1. monoclinic Cd$_6$SSe$_2$Te$_3$ in C2, no. 5: PBEsol density of states within about 0.4 eV of the Fermi level 0.278 states/eV per atom
2. monoclinic Si$_3$Sr$_2$Zn in Cm, no. 8: mBEEF density of states within about 0.2 eV of the Fermi level 0.199 states/eV per atom
3. orthorhombic SiTe in Cmc2$_1$, no. 36, -2% biaxial strain in the (010) plane: rev-vdW-DF2 volume 27.8 Å³/atom
4. orthorhombic BrILa$_2$S$_2$ in Pmm2, no. 25: SG4 (remark: doubtful: it includes the strain energy of another functional's geometry) energy of formation -1.99 eV/atom
5. monoclinic PbSeSn$_2$Te$_2$ in C2, no. 5: r²SCAN lattice constant a 7.695 Å, lattice constant b 13.76 Å, lattice constant c 7.726 Å, density 6.721 g/cm³, mean distance to the nearest neighbour 2.970 Å, β of the conventional cell 109.8 °
6. fct FePt, at 6 GPa: LDA density of states within about 0.2 eV of the Fermi level 0.816 states/eV per atom, mean Fermi velocity 4.286 10⁵ m/s, spin polarisation near the Fermi level -4.29 %, largest spin moment on one atom 2.654 μB; vs experiment: FePt (P4/mmm): ordered moment 2.8 μB (for Fe, by neutron diffraction, on a bulk sample)
7. cubic Co$_3$Ni in Pm$\bar{3}$m, no. 221, on the lattice of MoCo3: PBEsol theoretical band gap 0.00 eV
8. orthorhombic CoTa in Cmcm, no. 63: MACE-MPA-0 (machine-learned potential) energy of formation -0.23 eV/atom
9. cubic double perovskite AlO$_6$Sr$_2$Ta, -2.4% uniaxial strain along [001]: PET-OMat-S (machine-learned potential) (remark: without LO-TO splitting) top optical phonon 854 cm-1
10. cubic Au$_2$CaSr in Fm$\bar{3}$m, no. 225: r²SCAN volume 25.6 Å³/atom
11. Si3GeSn2 in I-4m2, +3% biaxial strain in the (001) plane: PBEsol+SOC theoretical band gap 0.00 eV
12. Cd2AsCl in I-42d: r2SCAN-L (remark: doubtful) hole mass (harmonic mean over directions) 2.194 m_e
13. WRu5Al4 in P4/mmm: SevenNet-l3i5 (machine-learned potential) shear modulus (Hill average) 62.84 GPa, Young's modulus (Hill average) 168.1 GPa, elastic constant C11 237.8 GPa, elastic constant C12 135.3 GPa, elastic constant C13 130.2 GPa, elastic constant C33 284.3 GPa
14. 2H-AgAlO$_2$, +1.12% shear strain between [11-20] and [0001]: OFR2 energy relative to the unstrained cell 0.097 meV/atom, shear stress 0.194 GPa
15. tetragonal AlCuSc$_2$ in P4/mmm, no. 123: AM05 energy of formation -0.35 eV/atom
16. tetragonal GeSiTa$_2$V$_2$ in P4mm, no. 99: PET-MAD-S 1.6 (machine-learned potential) bulk modulus 186 GPa
17. tetragonal La$_2$ScZn in P4mm, no. 99: PBEsol density 6.213 g/cm³, mean distance to the nearest neighbour 3.081 Å, lattice constant a 3.535 Å, lattice constant c 8.301 Å, mean distance from the Zn site to its 4 nearest neighbours 2.840 Å
18. tetragonal SSr$_3$Te$_2$ in I4/mmm, no. 139: PBEsol energy of formation -1.84 eV/atom
19. tetragonal AlSr$_3$ in P4/mmm, no. 123: PET-OMAD-S (machine-learned potential) volume 40.3 Å³/atom
20. trigonal AgCl$_6$IrTl$_2$ in P$\bar{3}$m1, no. 164: TASK hole mass (harmonic mean over directions) 2.288 m_e
21. rhombohedral AlAs$_2$In$_3$Sb$_2$ in R3m, no. 160: BEEF-vdW density of states within about 0.2 eV of the Fermi level 0.046 states/eV per atom
22. tetragonal Al$_4$Ga$_3$SiSr$_2$ in P$\bar{4}$m2, no. 115: r²SCAN theoretical band gap 0.00 eV
23. rhombohedral AlIn$_2$LaO$_6$ in R$\bar{3}$, no. 148: r²SCAN theoretical band gap 3.14 eV
24. cubic HfIr$_6$Ti in Fm$\bar{3}$m, no. 225: AM05 (remark: doubtful: it includes the strain energy of another functional's geometry) energy of formation -0.72 eV/atom